First-principles data

DFT (PBEsol) predicts that BaMgS₂ in R-3m has a computed band gap of 1.7 eV.
HSE06+D3(BJ)-ATM predicts that NaMgPO₃ in Cmcm has a computed band gap of 0.0 eV.
DFT (PBEsol) predicts that CuCoTiO₄ in Imma ((001) biaxial strain, ε = -1%) has a computed band gap of 0.5 eV.
In the lab, unstrained ScN (rock salt, Fm-3m) shows a band gap of 1.2 eV (ARPES). AM05 gives rock-salt scandium mononitride (+3% uniaxial deformation along [001]) a computed band gap of 0.0 eV.
PW91 predicts that calcium bromide in P4₂/mnm (cell parameters taken from CaCl₂) has a computed band gap of 4.3 eV.
HSE03 gives La₂ScAlO₆ in R-3 a computed band gap of 6.0 eV.
LAK gives ordered In₀.₇₅Ga₀.₂₅Se in I-42m a computed band gap of 0.4 eV.
HSE06 hybrid DFT predicts that ordered CdSe₀.₅Te₀.₅ in P-4m2 has a computed band gap of 1.0 eV.
HSE06@PBE gives triclinic CaGe₂O₅ a computed band gap of 4.1 eV.
HSE06 hybrid DFT predicts that barium chloride in Pnma has a computed band gap of 6.3 eV.
DFT (PBE) predicts that FeCoAgPb in F-43m (under 3 GPa pressure) has a computed band gap of 0.0 eV.
DFT (PBE) gives Ni2Al5 in I4/mmm (+2.4% uniaxial strain along [110]) a computed band gap of 0.0 eV.
LAK predicts that In₄AlBAs₆ in P3m1 has a computed band gap of 0.0 eV.
DFT (PBEsol) gives Fe₂Pt₃Ni₃ in P4mm ((001) biaxial strain, ε = +1.5%) a computed band gap of 0.0 eV.
LDA (VWN) gives ZrTaCSi in R3m a computed band gap of 0.0 eV.
Experimentally, TiO2 (P42/mnm) has a band gap of 3.0 eV (rutile, bulk). GW (G₀W₀@PBE) predicts that rutile (titania) has a computed band gap of 3.1 eV.
optB88-vdW predicts that HfVAsP in Imm2 (on the lattice of TaVAsP) has a computed band gap of 0.0 eV.
mBJ predicts that defect chalcopyrite HgAl₂Te₄ (under 4 GPa pressure) has a computed band gap of 1.2 eV.
r2SCAN meta-GGA predicts that Bi₂AsPO₈ in C2 has a computed band gap of 3.8 eV.
r2SCAN meta-GGA gives ordered CuIn₀.₇₅Al₀.₂₅O₂ in P2/m (+0.5% uniaxial deformation along [001]) a computed band gap of 0.9 eV.
DFT (PBEsol) gives NaSr₂SiI in P4mm (+4.5% [100]/[001] shear strain) a computed band gap of 0.0 eV.
r2SCAN meta-GGA gives CdSn3S4 in P4mm a computed band gap of 0.2 eV.
HSE06@PBE predicts that InGa₂B₃N₆ in P3m1 (under 1.5 GPa pressure) has a computed band gap of 1.7 eV.
DFT (PBE) predicts that ordered TiVSi₁.₅Ge₀.₅ in Pm (+2.4% uniaxial deformation along [100]) has a computed band gap of 0.0 eV.